Calculated properties

Within r2SCAN, Sn3P4 in P63/m is found to have a calculated density of 3.860 g/cm3, a nearest-neighbor distance averaged over all atoms of 2.514 Å, a lattice parameter along the a axis of 10.80 Å, a lattice constant c of 4.085 Å and an average of the 3 shortest interatomic distances from the P site of 2.528 Å. Within PBEsol, Mn2Cu2GeSb in Pmm2, No. 25 ((100) biaxial strain, ε = +2%) is found to have a computed E_gap of 0.00 eV. Experiment gives BaB6 (Pm-3m) a Young's modulus of 385 GPa (CaB6 type). Within PET-OMAD-S (machine-learned potential), BaB6 in Pm-3m is found to have a VRH shear modulus G of 147.7 GPa, a Young's modulus E in the Hill approximation of 332.2 GPa, a C11 of 387.0 GPa, a C12 of 27.85 GPa, a C44 of 129.5 GPa and a Hill-averaged Poisson ratio of 0.125. Li6ZnO4 in P42/nmc, No. 137 (+1.5% equibiaxial strain in (001), other strain components zero) was studied in HSE06@PBE, where its computed E_gap equals 5.13 eV. MgHfTa2O8 in P2, No. 3 (using the MgTiTa2O8 cell parameters) was studied in PBE, where its computed E_g^dir equals 3.968 eV. Al3P3N8 in P-6, No. 174 (under an applied pressure of 15 GPa) was studied in LDA, where its lattice parameter along the a axis equals 7.558 Å, its lattice constant c equals 2.799 Å, its calculated density equals 3.429 g/cm3, its nearest-neighbor distance averaged over all atoms equals 1.632 Å and its average of the 4 shortest interatomic distances from the P site equals 1.640 Å. Within vdW-DF2, ScLuO3 in R-3c, No. 167 is found to have a computed E_g^dir of 3.141 eV. Within revPBE, Ba3ZrHf2O9 in P4/mmm, No. 123 is found to have a m_e* of 0.50 m₀. MnReS4 in P2/m, No. 10 was studied in PBEsol, where its formation energy from the elements equals -0.56 eV atom⁻¹. Mn3FeNi4 in P4/mmm, No. 123 ((001) biaxial strain, ε = -1%) was studied in PBEsol, where its strain component in the direction normal to (001) equals 1.668 %. Within PBEsol, Li2GeWS6 in R3, No. 146 is found to have a lattice parameter along the a axis of 6.153 Å, a lattice constant c of 17.30 Å, a calculated density of 4.063 g/cm3 and a nearest-neighbor distance averaged over all atoms of 2.329 Å. AgAlS2 in P3m1, No. 156 was studied in PBEsol (remark: doubtful), where its m_e* equals 0.37 m₀. LaScSe3 in P3m1, No. 156 was studied in PBEsol, where its calculated density equals 5.496 g/cm3, its nearest-neighbor distance averaged over all atoms equals 2.778 Å, its lattice parameter along the a axis equals 4.602 Å, its lattice constant c equals 6.932 Å and its mean first-shell distance at the Se site equals 3.154 Å. Within PBE+U, Ba5VSn4O15 in Cmmm, No. 65 is found to have a lattice parameter along the a axis of 5.858 Å, a lattice constant b of 29.29 Å and a lattice constant c of 4.147 Å. Within PBE0+D3(BJ)-ATM, Na3CuI4 in R-3m, No. 166 is found to have a computed E_gap of 4.02 eV. Experiment gives Pt (Fm-3m) a volume of 15.09 Å³/atom (diffraction). fcc Pt was studied in WC, where its atomic volume equals 15.1 Å3/atom. Within PBEsol, LiBiO3 in R-3c is found to have a lowest zone-center optical phonon frequency (negative if imaginary) of -191.9 cm⁻¹. Within PBEsol, GeSi2O6 in C222, No. 21 (+1.5% uniaxial deformation along [010]) is found to have a m_e* of 0.54 m₀. Within PBEsol, Fe7Co4Ni3 in Pm, No. 6 (+2.25% shear deformation between [001] and [010]) is found to have a nearest-neighbor distance averaged over all atoms of 2.443 Å, a minimum first-shell distance around Ni of 2.445 Å and a maximum first-shell Ni–neighbour separation r_max of 2.513 Å. Within PBE, MnFeCo3Pt3 in R-3m, No. 166 (remark: doubtful: it includes the strain energy of another functional's geometry) is found to have a formation energy from the elements of -0.09 eV atom⁻¹. Within SevenNet-0 (machine-learned potential), RuCoSn2 in P21, No. 4 ((010) biaxial strain, ε = +1%) is found to have an atomic volume of 17.0 Å3/atom. Within HSE06@PBE, CaRh2O4 in Fd-3m (+1.5% uniaxial strain along [111]) is found to have a computed E_g^dir of 2.973 eV. Within SCAN, Cd2STe in P3m1 (-0.75% biaxial strain in the (0001) plane) is found to have an atomic volume of 29.6 Å3/atom. SnSi3CGe3 in Cm, No. 8 ((001) biaxial strain, ε = -2.25%) was studied in PBE, where its maximum first-shell Ge–neighbour separation r_max equals 2.644 Å and its strain component in the direction normal to (001) equals 1.798 %. Within PET-OMat-S (machine-learned potential), FeNi3ZnAl3 in P4mm, No. 99 is found to have an atomic volume of 11.9 Å3/atom. Experimentally, ScRu (Pm-3m) has a volume of 16.43 Å³/atom (diffraction). Within PBEsol, B2 ScRu in Pm-3m is found to have an atomic volume of 16.0 Å3/atom. Within PBE, Ti2MoN3 in Immm, No. 71 is found to have an atomic volume of 9.8 Å3/atom. HfTiVN3 in P3m1 was studied in PBE (remark: doubtful), where its formation energy from the elements equals -1.46 eV atom⁻¹. InGa3As2Sb2 in P3m1, No. 156 ((0001) biaxial strain, ε = +2.4%) was studied in PBE, where its ΔE vs. the undeformed cell equals 10.23 meV/atom and its mean in-plane stress (negative in compression) equals 2.298 GPa. Within PBE, CoNiGeSi in Pm, No. 6 (-1% uniaxial deformation along [001]) is found to have a DOS near E_F (about ±0.2 eV) of 0.358 states/eV per atom, a ΔE vs. the undeformed cell of 0.655 meV/atom and a uniaxial stress (tension positive) of -1.158 GPa. Within PBEsol, Fe3Co2 in I4/mmm, No. 139 (+2.25% equibiaxial strain in (001), other strain components zero) (remark: doubtful) is found to have a net magnetization of 2.30 μB per atom. WTiO4 in Cmmm, No. 65 (-0.5% uniaxial deformation along [001]) was studied in PBEsol, where its maximum first-shell Ti–neighbour separation r_max equals 1.995 Å and its strain averaged over the two transverse directions equals 0.158 %.